Calculated properties

Q: What does r2SCAN give for TiAl3-type TaPd3?
A: The DOS within ~0.2 eV of EF is 0.341 states/eV per atom and the average vF is 5.552 10⁵ m/s.

Q: What does LDA give for Sr2Pd3AuBi4 (P-4m2)?
A: The DOS within ~0.2 eV of EF is 0.427 states/eV per atom.

Q: What does PBEsol give for B11 TiCu ([110], [001] shear strain component = +2.25%)?
A: The DOS within ~0.2 eV of EF is 0.602 states/eV per atom, the average vF is 3.856 10⁵ m/s, the energy relative to the unstrained structure is 2.119 meV atom⁻¹ and the shearing stress is 2.175 GPa.

Q: What does optPBE-vdW give for MnFe5Pt2 (I4/mmm) (cell parameters taken from MnFe5Co2)?
A: The DOS within ~0.2 eV of EF is 1.375 states/eV per atom, the spin polarization near EF is -15.65 % and the largest local magnetic moment (spin contribution) is 2.254 μB.

Q: What does LDA give for delta′-Ti2N (+2.25% biaxial strain in (110), no Poisson relaxation)?
A: The DOS within ~0.2 eV of EF is 0.428 states/eV per atom.

Q: What does HSE06 give for CoCuAuNi2 (P4mm) (under biaxial strain of -1.6% in the (001) plane) (remark: doubtful: the cell isn't fully relaxed)?
A: The DOS within ~0.2 eV of EF is 0.356 states/eV per atom, the spin polarization near EF is -36.57 %, the largest local magnetic moment (spin contribution) is 2.325 μB, the energy relative to the unstrained structure is 5.244 meV atom⁻¹ and the average in-plane stress (σxx + σyy)/2 (tensile > 0) is -2.793 GPa.

Task: estimate the OFR2 result for V4Mn5 (I4/mmm) ([001], [100] shear strain component = +4.5%).
Answer: DOS within ~0.2 eV of EF 0.912 states/eV per atom

Q: What does HSE06 give for HgGeBi2 (I-42d)?
A: The DOS within ~0.2 eV of EF is 0.090 states/eV per atom.

Task: estimate the HSEsol result for Pd3Sb2 (Ibam).
Answer: DOS within ~0.2 eV of EF 0.334 states/eV per atom

Q: What does OFR2 give for Pd2AsTe (P-6m2)?
A: The DOS within ~0.2 eV of EF is 0.539 states/eV per atom and the average vF is 5.759 10⁵ m/s.

Q: What does BEEF-vdW give for Ag2CdPbO4 (P2/m)?
A: The DOS within ~0.2 eV of EF is 0.196 states/eV per atom.

Task: estimate the r2SCAN result for Y4SeTe2 (R-3m).
Answer: DOS within ~0.2 eV of EF 0.877 states/eV per atom, shear modulus (VRH average) 31.96 GPa, Young's modulus E in the Hill approximation 81.55 GPa, elastic tensor component C11 101.5 GPa, elastic tensor component C12 27.57 GPa and elastic tensor component C13 47.04 GPa

Task: estimate the TPSS result for FeB (Cmcm) (+1.5% [010] uniaxial strain, lateral dimensions fixed).
Answer: DOS within ~0.2 eV of EF 0.686 states/eV per atom, average vF 3.094 10⁵ m/s, spin polarization near EF -43.96 % and largest local magnetic moment (spin contribution) 1.565 μB
In experiments on unstrained FeB (Pnma), the ordered moment is 1.1 μB (for Fe, 4 K, magnetisation).

Task: estimate the PBEsol result for Ru7Ga3 (C2/m) (cell parameters taken from Fe7Ga3).
Answer: DOS within ~0.2 eV of EF 0.977 states/eV per atom

Task: estimate the LDA+SOC result for Cr2B3 (Cmcm).
Answer: DOS within ~0.2 eV of EF 0.643 states/eV per atom

Task: estimate the WC result for BaAgSn6 (P4/mmm).
Answer: DOS within ~0.2 eV of EF 0.435 states/eV per atom

Q: What does optB88-vdW give for ZrTa2C3 (I4/mmm) (+1.2% [100] uniaxial strain)?
A: The DOS within ~0.2 eV of EF is 0.305 states/eV per atom.

Task: estimate the HSE06 result for CrS (P6_3/mmc) (under biaxial strain of +1.2% in the (0001) plane).
Answer: DOS within ~0.2 eV of EF 0.507 states/eV per atom and largest local magnetic moment (spin contribution) 3.076 μB
In the lab, unstrained CrS (C2/c) shows an ordered moment of 3.4 μB (for Cr, 77 K).

Task: estimate the mBEEF result for ScAsRu2O6 (C2/m).
Answer: DOS within ~0.2 eV of EF 0.582 states/eV per atom

Q: What does PBEsol give for Ti2Te (P6_3/mmc)?
A: The DOS within ~0.2 eV of EF is 0.644 states/eV per atom, the shear modulus (VRH average) is 61.75 GPa, the Young's modulus E in the Hill approximation is 154.6 GPa, the elastic tensor component C11 is 156.6 GPa, the elastic tensor component C12 is 55.78 GPa and the elastic tensor component C13 is 76.98 GPa.

Q: What does LDA give for NbIr2Co (Amm2)?
A: The DOS within ~0.2 eV of EF is 0.645 states/eV per atom.

Q: What does OFR2 give for Cu8Ga (I4/mmm)?
A: The DOS within ~0.2 eV of EF is 0.329 states/eV per atom.

Task: estimate the PBEsol result for KTlRuF6 (F-43m) (remark: doubtful: the average over energy may be far from the value at the Fermi level itself, and can even change the other way).
Answer: DOS within ~0.2 eV of EF 0.866 states/eV per atom

Q: What does PBEsol give for TiVO4 (I-4m2) (under biaxial strain of +1.5% in the (001) plane)?
A: The DOS within ~0.2 eV of EF is 0.528 states/eV per atom, the spin polarization near EF is 88.03 %, the largest local magnetic moment (spin contribution) is 0.875 μB, the energy relative to the unstrained structure is 4.502 meV atom⁻¹ and the average in-plane stress (σxx + σyy)/2 (tensile > 0) is 4.677 GPa.